Simulation summary

monoclinic SiGe5N8 (Pm, No. 6), neutral V_N center (site 2 of 8), calculated in a cell of 28 atoms
functional: PBE+D3(BJ)
calculated largest eigenvalue gap in the neighborhood of the Fermi level: 0.894 eV
calculated ε(lowest unoccupied) − ε(highest occupied): 0.120 eV

wurtzite AlN (P63mc), (10-10) surface, 8.1 Å film
functional: LDA
electron affinity (EA): 3.36 eV
experiment: AlN (wurtzite, P63mc): electron affinity 1.9 eV (298 K)

epsilon-AuSn2, Sb_Sn center (site 1 of 2), on 1 of 16 sublattice sites
functional: PBE
electronic DOS in a window of about ±0.4 eV centered on the Fermi energy: 0.387 states/eV per atom

monoclinic GeSi9 (Cm, No. 8), neutral V_Si center (site 2 of 9), supercell size: 30 atoms, chemical potential limit: Si-rich
functional: PBEsol
defect formation enthalpy ΔHf: 3.62 eV

monoclinic In2GaAl3N6 (Cm, No. 8), neutral Ga_Al center (site 3 of 3), 36-atom supercell, elemental reference states
functional: PBE
defect formation enthalpy ΔHf: 1.80 eV

ZrTiSe4, 2D sheet
functional: MS2
electron work function: 5.36 eV

dhcp Al, neutral V_Al center (site 2 of 2), calculated in a cell of 48 atoms
functional: r2SCAN+rVV10
remark: doubtful
electronic DOS in a window of about ±0.4 eV centered on the Fermi energy: 0.397 states/eV per atom

BaPbHfZrO6 (Pmmm)
functional: PBE
remark: doubtful
mh* (harmonic average over directions): 0.568 m_e

IrMoO5 (Amm2), (010) surface, 7.9 Å film
functional: PBE
calculated bandgap: 0.00 eV

tetragonal MoGeSi (I4mm, No. 107), (1 1 0) facet, 11.5 Å thick layer
functional: PBEsol
surface energy σ: 2.20 J m⁻²

tetragonal CaPd2Ge2 (I4/mmm, No. 139)
functional: PBE
unit cell dimension a: 4.352 Å
c lattice constant: 10.19 Å
mass density: 6.848 g/cc
average distance from each atom to its closest neighbor: 2.686 Å
smallest interatomic separation: 2.525 Å
experiment: a = 4.322, c = 9.967 Å (ThCr2Si2-type tetragonal, 300 K, powder XRD)

AuAlSb4O12 (P2/m), neutral Al-on-Sb antisite (site 1 of 2), 36-atom cell, from the pure elements
functional: PET-OMAD-S (machine-learned potential)
defect formation enthalpy ΔHf: -3.98 eV

orthorhombic Y2ScSb3 (Immm, No. 71)
functional: r2SCAN
remark: doubtful: it includes the strain energy of another functional's geometry
formation energy from the elements: -1.30 eV per atom

monoclinic AlNO4 (P2_1, No. 4), (1 0 0) facet, 3.9 Å thick layer
functional: LDA
electron affinity (EA): 3.19 eV

orthorhombic MnAs (Pnma, No. 62), (0 0 1) facet, 11.9 Å thick layer
functional: PBEsol
surface energy σ: 1.66 J m⁻²

4H hexagonal Ag, (0001) facet, 11.7 Å thick layer
functional: r2SCAN+D3(BJ)
electronic DOS in a window of about ±0.2 eV centered on the Fermi energy: 0.271 states/eV per atom

monoclinic MgBe3O4 (Cm, No. 8), (0 1 0) facet, 4.3 Å thick layer
functional: PBE0@PBE
calculated bandgap: 5.99 eV

hexagonal Re2C (P6_3/mmc, No. 194), neutral V_Re center, calculated in a cell of 24 atoms
functional: r2SCAN
mean outward relaxation of the nearest neighbours around the defect: 0.018 Å
largest atomic shift in the host crystal: 0.116 Å

monoclinic Mo3S4Se2 (Cm, No. 8)
functional: LDA
remark: doubtful
electron effective mass: 0.59 m_e

ferroelectric LiNbO3 (R3c), (11-20) surface, 10.3 Å film
functional: PBEsol
VBM depth below vacuum: 6.98 eV

orthorhombic Cd3ZnS2Te2 (Cmm2, No. 35)
functional: Stillinger-Weber (force field)
cell volume per atom: 27.7 Å³/atom

orthorhombic InGaAlAs3 (Imm2, No. 44), (0 1 0) facet, 8.2 Å thick layer
functional: WC
VBM depth below vacuum: 4.99 eV

trigonal PtS2 (P-3m1, No. 164), 2D sheet, thickness 1 layer
functional: optB88-vdW
cleavage energy: 0.42 J m⁻²

monoclinic SnGeSiN4 (P2_1/m, No. 11), (0 1 0) facet, 4.7 Å thick layer
functional: HSE06@PBE
calculated lowest direct bandgap: 1.110 eV